When Al1 Fe4 Si3 [P4/mmm] is calculated with DFT (r2SCAN), the calculated band gap is 0.00 eV.
When Cd1 K1 Li1 Te2 [I-4m2] is calculated with DD-r2SCANH with spin-orbit coupling, the calculated band gap is 2.62 eV.
We ran hybrid DFT (HSE06) on skippenite (Bi2TeSe2) [R-3m] and found that its calculated band gap is 1.19 eV. In experiments on Bi2TeSe2 (alloy, R-3m), the band gap is 0.25 eV (ARPES at 10-80 K).
When Ge1 Sc2 Te4 [C2/m] is calculated with hybrid DFT (HSE06), the calculated band gap is 0.78 eV.
We ran hybrid DFT (HSE06) on Cs2 F8 Zn3 [Cmmm] and found that its calculated band gap is 6.05 eV.
We ran DD-r2SCANH with spin-orbit coupling on Mg2 N3 Nb1 [C2/c] and found that its calculated band gap is 2.71 eV.
We ran hybrid DFT (HSE06) on La2ZnO4 [P42/ncm] and found that its calculated band gap is 3.10 eV.
We ran hybrid DFT (HSE06) on La4 O4 S2 Se1 [Amm2] and found that its calculated band gap is 3.17 eV.
When Ge3 Sn1 [P-4m2] is calculated with r2SCAN+rVV10, the calculated band gap is 0.00 eV.
When irarsite (IrAsS) [P2_13] is calculated with DD-r2SCANH with spin-orbit coupling, the calculated band gap is 2.20 eV.
We ran HSE06+D3 on In2 Se1 Sn1 [I-42d] and found that its calculated band gap is 0.30 eV.
When In5 Rh6 Ta1 [Cmmm] is calculated with DFT (LDA), the calculated band gap is 0.00 eV.